Calculated properties

At the HSE06@PBE level, GaAlAs2 in P3m1 shows a calculated energy gap of 1.46 eV.
According to HSE06@PBE, Na3AgS2 in Ibam (-0.5% biaxial strain in the (001) plane) has a calculated energy gap of 3.31 eV.
At the HSE06@PBE level, ordered AlTa0.5Nb0.5S4 in C2 (+3% biaxial strain in the (001) plane, other dimensions held) shows a calculated energy gap of 2.68 eV.
According to HSE06@PBE, ordered Ga0.625Al0.375As in P3m1 (P3m1 order with 25% unlike pairs) has a calculated energy gap of 1.27 eV.
According to rev-vdW-DF2, 10H-SiC in P3m1 (-2% uniaxial strain along [0001]) has a calculated energy gap of 1.99 eV. Measurements on unstrained SiC (6H, P63mc) find a band gap of 3.02 eV (indirect).
According to DFT-PBEsol, CoAgCu2 in Pmm2 (-0.8% uniaxial strain along [001]) has a calculated energy gap of 0.00 eV.
At the rev-vdW-DF2 level, Sn2Si4C3Ge3 in P3m1 (-0.8% uniaxial strain along [1-100]) shows a calculated energy gap of 0.00 eV.
At the HSE06@PBE level, ordered Ga0.75Al0.25P0.75As0.25 in Cm (-1.5% biaxial strain in the (010) plane) shows a calculated energy gap of 1.92 eV.
At the revTPSS level, InGaSb2 in P3m1 shows a calculated energy gap of 0.00 eV. Measurements on Ga0.5In0.5Sb (alloy, F-43m) find a band gap of 0.34 eV.
According to DFT (r2SCAN), an isolated sheet of ZrSSe has a calculated energy gap of 1.13 eV.
At the HSE06@PBE level, ordered In0.5Ga0.5N in P63mc (at 4 GPa) shows a calculated energy gap of 1.39 eV. In experiments on In0.5Ga0.5N (alloy, wurtzite, P63mc), the band gap is 1.75 eV (film, 295 K, optical absorption).
At the DFT-PBE level, zinc-blende Si0.5Sn0.5 shows a calculated energy gap of 0.41 eV.
According to DFT-PBEsol, Sb2S in Cmce (at 2 GPa) has a calculated energy gap of 0.00 eV.
According to PBEsol+D3(BJ), ordered In0.25Ga0.75S in P3m1 (+2% biaxial strain in the (0001) plane, other dimensions held) has a calculated energy gap of 0.93 eV.
At the DFT (LDA) level, ordered GaTe0.5S0.5 in P4/mmm shows a calculated energy gap of 0.00 eV.
According to DFT (LDA), ordered Hf0.5Zr0.5C in P4/mmm (-4.5% uniaxial strain along [100], other dimensions held) has a calculated energy gap of 0.00 eV.
According to DFT-PBEsol, CsTaS3 in P63mc (+2% biaxial strain in the (0001) plane) has a calculated energy gap of 0.33 eV.
At the r2SCAN+rVV10 level, Ge2BiGaTe5 in P3m1 shows a calculated energy gap of 0.00 eV.
According to GW (G₀W₀@PBE), MgZnO2 in R3m (+2.4% uniaxial strain along [11-20]) has a calculated energy gap of 3.13 eV. In the lab, MgZnO2 (alloy, P63mc) shows a band gap of 4.5 eV (film).
According to r2SCAN+rVV10, PdMg4 in Ccce has a calculated energy gap of 0.00 eV.
According to TPSS, B2 TaRu has a calculated energy gap of 0.00 eV.
According to rev-vdW-DF2, BN in Fmm2 (+1.2% uniaxial strain along [100]) has a calculated energy gap of 3.38 eV. In the lab, unstrained BN (hexagonal, P63/mmc) shows a band gap of 6.0 eV (direct).
At the rSCAN level, cubic GeTe in Fm-3m shows a calculated energy gap of 0.19 eV. In the lab, GeTe (amorphous) shows an optical gap of 0.7 eV (amorphous).
According to r2SCAN+D3(BJ)-ATM, Sr2HfNbO6 in P4/mmm (at 6 GPa) has a calculated energy gap of 0.00 eV.